Computed values

Cu$_{2}$SSe (P3m1) | DFT-LDA | electronic DOS in a window of about ±0.4 eV centered on the Fermi energy: 0.318 states/eV per atom
SnAuLi$_{2}$ (F$\bar{4}$3m) | SCAN | atomic volume: 16.4 Å³/atom; vs measured: volume = 16.68 Å³/atom (diffraction)
In$_{4}$PAsSb$_{2}$ (Cm), +3% equibiaxial strain in (001), other strain components zero | DFT (PBEsol) | average distance from each atom to its closest neighbor: 2.693 Å | distance from indium to the closest atom in its first coordination shell: 2.600 Å | d$_{max}$ from In to its first coordination shell: 2.900 Å
ZrTi3Si3Ge (Pm), +2.4% biaxial strain in the (001) plane | PET-OMat-S (machine-learned potential) | atomic volume: 16.5 Å³/atom
Au5Sn (R32), -3% uniaxial strain along [1-100] | DFT-LDA | atomic volume: 17.3 Å³/atom; vs measured: unstrained Au5Sn (R32): volume = 17.88 Å³/atom (diffraction)
rock-salt GeSe (Fm-3m) | PET-MAD-S 1.6 (machine-learned potential) | atomic volume: 22.4 Å³/atom; vs measured: GeSe (Pnma): volume = 22.91 Å³/atom (diffraction)
Ti$_{2}$ZrN$_{3}$ (Cmcm) | MS2 (remark: doubtful: it includes the strain energy of another functional's geometry) | total energy with respect to the I4/mmm-ordered phase: 1.357 meV atom⁻¹
AlZnScO$_{4}$ (R3m), +2% equibiaxial strain in (0001), other strain components zero | PET-OMAD-S (machine-learned potential) | lowest optical phonon frequency at Γ (imaginary shown as negative): 107.2 1/cm
Ga$_6$InAlN$_8$ (P$\bar{4}$2m), -1% biaxial strain in the (001) plane | DFT (PBEsol) | atomic volume: 11.6 Å³/atom
Sn$_{2}$CdMgO$_{6}$ (R3), +2% equibiaxial strain in (0001) | DFT (PBE) | orientationally averaged effective hole mass (harmonic average): 2.414 m0 | avg. in-plane stress (+ = tension): 5.986 GPa
Nb$_{2}$LiKO$_{6}$ (R32) | DFT (PBE) (remark: doubtful: it includes the strain energy of another functional's geometry) | E$_{f}$: -2.44 eV/atom
TiW$_{3}$ZrC$_{5}$ (R3m), +1.2% equibiaxial strain in (0001) | DFT (PBE) | electronic DOS in a window of about ±0.2 eV centered on the Fermi energy: 0.408 states/eV per atom